DFT results

compound, space group, case, experiment, theory, remark, result
hexagonal lead sulfide (11-20) surface, P63/mmc, 4.1 Å thick, -, PET-MAD-S 1.6 (machine-learned potential), -, surface energy 0.26 J/m2
BaRh2In9, P6/mmm, "Hg substituting for In (10-fold site), 1 in 18", -, GGA-PBEsol, -, density of states within about 0.4 eV of the Fermi level 0.281 states/eV per atom
YAgSn, -, "(10-10)-oriented slab, ~8 Å thick, outermost Ag replaced by Au", -, vdW-DF-C09, -, density of states within about 0.2 eV of the Fermi level 0.603 states/eV per atom
orthorhombic NbIr, Pmma, -, "NbIr (phase not stated): band gap 0 eV (a metal, no gap)", r2SCAN+SOC, -, calculated band gap 0.00 eV
tetragonal Ti23PdIr8, I-4m2, -, -, HSE, -, density of states within about 0.4 eV of the Fermi level 0.821 states/eV per atom
rhombohedral Sc4Cu2GaAl, R-3m, "neutral scandium monovacancy (14-fold site), 32-atom supercell, elemental reference states", -, HSE, doubtful: it includes the strain energy of another functional's geometry, defect formation energy 2.54 eV
triclinic MgBe3Cd2Se6, P1, -, -, SCAN, doubtful: it includes the strain energy of another functional's geometry, energy of mixing from Be2CdSe3 and Mg2CdSe3 in the Cc structure 21.26 meV/atom
hexagonal LaNi3Si2, P63/mmc, -, -, r²SCAN, -, energy of formation -0.70 eV/atom
Hf2NiGeSi, -, "(010)-oriented slab, about 8 Å thick, orientation given in the ordered crystal's axes, with palladium in place of the outermost germanium", -, GGA-PBEsol, -, work function 4.31 eV
tetragonal Hf2Pd9Sn, P4/mmm, "silver atom occupying a palladium lattice site (site 1 of 4), substituted fraction x = 1/18", -, r²SCAN, -, substitution energy 1.07 eV
monoclinic Nb2O2F3 (001) surface, C2/c, 8.1 Å thick, -, r²SCAN, -, density of states within about 0.2 eV of the Fermi level 0.406 states/eV per atom
trigonal LaYZn2In2 (11-20) surface, P-3m1, 9.3 Å thick, -, r²SCAN, -, mean distance to the nearest neighbour 2.843 Å; distance between the film's outermost nuclei 7.268 Å; shortest distance between two atoms 2.694 Å
tetragonal Y2CoZn, P4/mmm, "neutral antisite yttrium on the zinc sublattice, 32-atom supercell, elemental reference states", -, r²SCAN, -, defect formation energy 2.02 eV
CaAu4Ag2, I4/mmm, "neutral Au vacancy, 28-atom cell, from the pure elements", -, GGA-PBEsol, -, defect formation energy 0.87 eV
orthorhombic iron monoaluminide (001) surface, Imma, 16.3 Å thick, -, PET-OMat-S (machine-learned potential), -, surface energy 1.57 J/m2
trigonal Ru5RhPt2 (11-20) surface, P3m1, 4.1 Å thick, -, HSE, doubtful: it includes the strain energy of another functional's geometry, surface energy 2.91 J/m2
NbCl2I2, Immm, "neutral I vacancy (site 2 of 2), 40-atom cell", -, HLE17, -, net spin moment of the cell 1 μB; largest spin moment on one atom 0.312 μB
Ta2VFe3, R-3m, "Mn substituting for V, 1 in 4", -, GGA-PBEsol, -, density of states within about 0.4 eV of the Fermi level 1.264 states/eV per atom; spin polarisation near the Fermi level -10.97 %; net spin moment of the cell 7.332 μB; largest spin moment on one atom 0.716 μB
tetragonal BaZn2InSn (100) surface, P4/nmm, 9.3 Å thick, -, vdW-DF-C09, doubtful: it includes the strain energy of another functional's geometry, surface energy 1.02 J/m2
B11 TiAu, -, "calcium atom occupying a titanium lattice site, substituted fraction x = 1/16", -, SOGGA, -, density of states within about 0.4 eV of the Fermi level 0.687 states/eV per atom
orthorhombic LaYbSe3, Cmcm, -, volume 26.41 Å³/atom (diffraction), SOGGA, -, volume 25.5 Å³/atom
monoclinic Sr2Au2Al, C2/m, -, -, r²SCAN, -, lattice constant a 11.91 Å; lattice constant b 4.512 Å; lattice constant c 11.38 Å
monoclinic Zn2CdBeS2Te2, Pm, -, -, HSE, -, mean distance from Zn to its 4 nearest neighbours 2.513 Å
chalcopyrite silver aluminum selenide, -, "sodium atom occupying an aluminum lattice site, with 25% sodium", -, LMBJ, doubtful, net spin moment of the cell 2 μB; largest spin moment on one atom 0.299 μB
monoclinic LiBeN (001) surface, P21/c, 7.1 Å thick, -, HSE, -, calculated smallest direct gap 2.718 eV
purple plague (AuAl2), Fm-3m, "Ge substituting for Al, 1 in 16", -, GGA-PBEsol, -, density of states within about 0.4 eV of the Fermi level 0.282 states/eV per atom
tetragonal CaSc4Zn5 (110) surface, P4/mmm, 9.5 Å thick, -, r2SCAN+rVV10, doubtful: it includes the strain energy of another functional's geometry, surface energy 1.40 J/m2
orthorhombic TiMnSb (100) surface, Pnma, 13.4 Å thick, -, r2SCAN+rVV10, doubtful, surface energy 1.51 J/m2
monoclinic MgHg3O2S2, C2, -, -, GGA-PBEsol, -, bulk modulus 73 GPa
double perovskite Ca2FeOsO6, -, "niobium atom occupying an osmium lattice site, substituted fraction x = 1/4", -, r²SCAN, doubtful, net spin moment of the cell 11 μB; largest spin moment on one atom 4.019 μB
orthorhombic Pd3Au2Mg, Cmmm, -, -, GGA-PBEsol, -, volume 15.6 Å³/atom
Cd3HgS2Te2, R3m, "P substituting for Te (next to 1 Cd and 3 Hg), 1 in 8", -, r²SCAN, -, substitution energy 0.90 eV